Er7C2NI12 (P-1): theory against experiment

Volume. Calculations give 33.29 Å³/atom with r²SCAN+rVV10. Experiment gives 33.56 Å³/atom (diffraction).